Calculated properties

- Al2NP (space group R3m, rhombohedral): AM05 calculated energy gap 0.00 eV
- In5AlSb6 (space group Cm, monoclinic), +1.5% [010] uniaxial strain, lateral dimensions fixed: PBE mean NN distance 2.825 Å, smallest first-neighbour distance of antimony 2.726 Å, longest Sb bond length in the first coordination shell 2.916 Å
- calcium metatantalate (space group P4_2/mnm, tetragonal): r2SCAN (remark: doubtful: it includes the strain energy of another functional's geometry) formation energy -3.20 eV/atom
- SrZrC2I2 (space group Cm), +2.4% biaxial strain in the (001) plane: LDA volume 23.9 Å3/atom
- Zn7S4Se3 (space group R3m, rhombohedral), ordered, space group R3m, 29% unlike pairs: LDA volume 20.0 Å3/atom
- 3C-carborundum, +2% (001) biaxial strain: MS2 calculated smallest valence-to-conduction band gap at the same k-point 4.811 eV [expt.: unstrained SiC (3C, F-43m): smallest direct gap = 6.0 eV (298 K)]
- Ba2CaTi3O9 (space group P-3m1, trigonal): MACE-MPA-0+D3(BJ) (machine-learned potential) elastic stiffness c44 96.83 GPa, Poisson's ratio (Voigt–Reuss–Hill average) 0.256, polycrystalline longitudinal sound velocity 7.791 km s⁻¹, transverse sound velocity vt of the polycrystalline aggregate 4.463 km s⁻¹, θD from the mean sound velocity 637.3 K
- LiAlNBr (space group R3m, rhombohedral): PBE+D3(BJ) formation energy -0.31 eV/atom
- delafossite AuAlO2 (space group R-3m, rhombohedral): PBE electron band mass 0.52 m0
- BaCuO2 (space group Cmcm): r2SCAN mean density of states in a window of roughly ±0.2 eV centred on EF 0.169 states/eV per atom
- BaMg2Bi2 (space group P-3m1, trigonal): GLLB-SC calculated energy gap 1.33 eV
- Pb3HfTi2O9 (space group P-3m1, trigonal): MACE-MPA-0 (machine-learned potential) incompressibility 128 GPa
- B6N5As (space group R32, rhombohedral): LDA (remark: doubtful: it includes the strain energy of another functional's geometry) formation energy -0.89 eV/atom
- NaLiC2 (space group C2/c), -0.75% biaxial strain in the (001) plane: PBE strain energy 0.386 meV/atom, mean biaxial stress (tension positive) -0.444 GPa
- K2Ag3FeO4 (space group Ibam, orthorhombic): PBE+U maximum spin magnetic moment on a single atom 4.120 Bohr magnetons
- CuCrTe2 (space group P-3m1, trigonal): AM05 (remark: doubtful: it includes the strain energy of another functional's geometry) formation energy 0.05 eV/atom
- TaWRh3Cu (space group R3m, rhombohedral): PBEsol (remark: doubtful: it includes the strain energy of another functional's geometry) formation energy 0.01 eV/atom
- 2H-copper(I) gallium oxide (space group P6_3/mmc, hexagonal): MACE-MPA-0 (machine-learned potential) (remark: doubtful: it includes the strain energy of another functional's geometry) relative total energy (P3m1 phase taken as zero) -312.5 meV/atom
- ordered Hf0.75Ti0.25N (space group Pm-3m, cubic): PBE D_calc 11.81 g/cm3, mean NN distance 2.240 Å, a-axis lattice constant 4.480 Å, average nearest-neighbor distance at the 6-coordinate Ti site 2.240 Å
- elemental iron (space group Fm-3m, cubic), +1.6% (001) biaxial strain: PBEsol (remark: doubtful) volume 10.0 Å3/atom [expt.: unstrained Fe (Im-3m): volume = 11.77 Å³/atom (300 K, diffraction)]
- Au2Pb (space group Fd-3m, cubic), +2.4% (110) biaxial strain: r2SCAN volume 22.1 Å3/atom [expt.: unstrained Au2Pb (Fd-3m): volume = 20.75 Å³/atom (diffraction)]
- Bi2FeAlO6 (space group C2/m, monoclinic): LDA (remark: doubtful) maximum spin magnetic moment on a single atom 2.093 Bohr magnetons
- CoPd (space group R-3m, rhombohedral), +0.75% (10-10) biaxial strain: PBEsol mean density of states in a window of roughly ±0.2 eV centred on EF 1.109 states/eV per atom, average electron speed at the Fermi level 3.541 10⁵ m/s, spin polarization around the Fermi energy -73.93 %, maximum spin magnetic moment on a single atom 1.990 Bohr magnetons, strain energy 1.637 meV/atom, mean biaxial stress (tension positive) 2.694 GPa [expt.: unstrained Co0.5Pd0.5 (alloy, Fm-3m): ordered moment = 1.97 μB (for Co, magnetic diffuse neutron scattering)]
- Ni2AlSb (space group Pmn21): MACE-MPA-0 (machine-learned potential) (remark: doubtful: it relaxed to a cell whose proportions differ from the given one's by over 8%) formation energy -0.33 eV/atom